compound; space group; system; functional; remark; cell volume per atom [A^3/atom]; experimental value
BaAg5; F-43m; -; BLYP; -; 24.7; BaAg5 (P6/mmm): volume = 21.94 Å³/atom (diffraction)
Ag2SbOF5; Imm2; -; PBEsol; -; 18.9; -
In2Ga2P3Sb; R3m; -; PBEsol; -; 24.8; -
InAl4P3N2; R3m; -; PBEsol; -; 17.0; -
W3NbC4; Cmm2; -; mBEEF; -; 10.5; -
sphalerite (ZnS); -; +1% biaxial strain in the (111) plane; r²SCAN; -; 19.8; unstrained ZnS (F-43m): volume = 20.51 Å³/atom (diffraction)
YHTeSe; Pm; -; vdW-DF-cx; -; 26.5; -
wurtzite MnO; -; -; TPSS; not the ground state; 13.6; volume = 13.26 Å³/atom (diffraction)
MgHg3S2Te2; R3m; -; r²SCAN; -; 30.2; -
Cu2SiS3; Imm2; -; PET-OMAD-S (machine-learned potential); -; 17.1; -
Rb4SeTe; R-3m; -3.6% biaxial strain in the (11-20) plane; r²SCAN; -; 45.9; -
WIr; Cmmm; -; PET-MAD-S 1.6 (machine-learned potential); -; 15.1; WIr (Pmma): volume = 14.78 Å³/atom (diffraction)
TiNbMoCu5; P4/mmm; -; r²SCAN; -; 13.4; -
Al6P5As; P3m1; at 1.5 GPa; PET-OMAD-S+D3(BJ) (machine-learned potential); -; 20.0; -
Zn2SnSiAs2P2; P1; -; r²SCAN+D3(BJ)-ATM; -; 21.7; -
Al3PAs2; P3m1; +1% uniaxial strain along [1-100]; r²SCAN; -; 22.2; -
ScAlSi; I4/mmm; -; PBEsol; -; 16.9; -
BiSbSeTe2; P2/m; +1.5% uniaxial strain along [010]; BEEF-vdW; -; 34.4; -
CaPdGa2Sn; I4mm; -; LDA; -; 20.1; -
Al4CN2O; I-42m; at 3 GPa; TM; -; 10.6; -
ZrTaAg; P4/nmm; -; r²SCAN; -; 19.2; -
La2Co3AgSi4; C222; -; r²SCAN; -; 17.1; -
Mo2InGaO8; Imm2; -; HSE12; -; 11.2; -
In3GaPSb3; R3m; at 2 GPa; HSE06; -; 30.0; -
CNH6F; R3m; -; r²SCAN+D3(BJ)+SOC; -; 8.2; -
Hf3Zr3Rh4Cu2; I4/mmm; -; OFR2; -; 17.0; -
LaBi2O4Br; P4/mmm; -; PET-MAD-S 1.6 (machine-learned potential); -; 18.6; -
SrMgS2O8; R-3; +1.5% biaxial strain in the (0001) plane; r²SCAN; -; 11.9; -
Ti3Rh2CoAl3; P-62m; -; PBEsol; -; 14.3; -
φ-AgIn2; -; -; SevenNet-0 (machine-learned potential); -; 23.6; volume = 22.17 Å³/atom (diffraction)
Li2InGaSe4; I-4; at 3 GPa; B3LYP; -; 24.0; -
SnGe4C; Imm2; at 3 GPa; HSE06; -; 19.8; -